Computed values

| formula | symmetry | system | method | remark | result | experimental value |
|---|---|---|---|---|---|---|
| triclinic SnGeCSi5 | P1 | - | DFT (r2SCAN) | - | density of states within about 0.4 eV of the Fermi energy 0.123 states/eV per atom | - |
| cubic GeNiSi | F-43m | (110)-oriented surface, 9.8 Å thick layer | DFT (LDA) | - | work function φ 4.95 eV | - |
| rhombohedral AlBN2 | R3m | (11-20)-oriented surface, 5.7 Å thick layer | HSE03 | - | electron affinity χ 2.54 eV | - |
| trigonal In3P2As | P3m1 | - | DFT (r2SCAN) | - | atomic volume 26.6 Å^3/atom | - |
| orthorhombic Ag2SO4 | - | (010)-oriented surface, 14.2 Å thick layer | DFT-PBEsol | - | ionization potential (IP) 6.10 eV | - |
| monoclinic InVSe4 | P2/m | freestanding sheet, 1L | PBE+D3(BJ) | - | avg. NN distance rNN 2.539 Å; thickness excluding van der Waals radii 3.194 Å; lattice constant a 3.473 Å; unit cell dimension b 6.538 Å | - |
| trigonal In3NPAs | P3m1 | (11-20)-oriented surface, 6.0 Å thick layer | DFT-PBE | - | electron affinity χ 4.26 eV | - |
| trigonal Zn2PBr | P3m1 | freestanding sheet, 4 layers thick | PBE+D3(BJ) | doubtful | work function φ 4.04 eV | - |
| monoclinic BiSbSeTe2 | P2/m | - | PBE+D3(BJ) | without LO-TO splitting | ω_max(Γ) 168 cm^-1 | - |
| tetragonal ordered KLiHf0.5Ti0.5N2 | I-42m | - | DFT-PBE | - | ΔHf -0.89 eV per atom | - |
| cubic CoAl2O4 | Fd-3m | neutral antisite Al on the Co sublattice (Al_Co), 28-atom supercell | AM05 | doubtful: the moment doesn't fit the electron count, so bands are partly filled on this k-mesh | net spin magnetisation per cell 2.769 μ_B; maximum local spin moment 2.086 μ_B | - |
| CdZnCl4 | C2/m | - | PET-OMAD-S+D3(BJ) (machine-learned potential) | - | G_Hill 13.78 GPa; E_Hill 35.56 GPa | - |
| TiCu | Amm2 | - | DFT-PBEsol | doubtful: it includes the strain energy of another functional's geometry | ΔHf 0.04 eV per atom | TiCu (P4/nmm): formation enthalpy = -22.2 kJ/mol (powder, calorimetry) |
| hexagonal NbHfTe4 | P-6m2 | - | rev-vdW-DF2 | - | lattice constant a 3.778 Å; c lattice constant 13.86 Å | - |
| monoclinic HgPb2SnS4 | P2/m | - | DFT-PBEsol | - | atomic volume 23.7 Å^3/atom | - |
| tetragonal HfZrNbN3 | I4mm | - | PET-OMat-S (machine-learned potential) | - | elastic constant C44 80.72 GPa | - |
| PdSe2 | Pbca | - | rev-vdW-DF2 | - | density of states within about 0.4 eV of the Fermi energy 0.577 states/eV per atom | - |
| InGa2As3 | Imm2 | (100) surface, 8.1 Å film | HSE06@PBE | - | electron affinity χ 3.64 eV | - |
| Ba4Si7Ge | C2 | - | PET-OMat-S (machine-learned potential) | - | bulk elastic modulus 46 GPa | - |
| trigonal ordered CuGa0.5Al0.5O2 | P-3m1 | -1.2% biaxial strain in the (0001) plane | DFT-PBEsol | - | lattice constant a 2.877 Å; c lattice constant 11.42 Å | - |
| tetragonal NaYAsBr | P4/mmm | neutral native Y interstitial (Y_i), 32-atom supercell | DFT-PBEsol | - | density of states within about 0.4 eV of the Fermi energy 0.201 states/eV per atom | - |
| tetragonal ordered BaZr0.5Hf0.5O3 | P4/mmm | neutral antisite Zr on the Ba sublattice (Zr_Ba), 30-atom simulation cell, with respect to the elemental phases | DFT-PBEsol | - | formation enthalpy 3.88 eV | - |
| cubic VPt3 | Pm-3m | (111)-oriented surface, 6.8 Å thick layer | PET-OMat-S (machine-learned potential) | - | surface energy per unit area 1.63 J/m2 | - |
| cubic KMgH3 | Pm-3m | Ba substitutional on K (Ba_K), 1-in-8 replacement | DFT (r2SCAN) | doubtful | net spin magnetisation per cell 0.333 μ_B; maximum local spin moment 0.012 μ_B | - |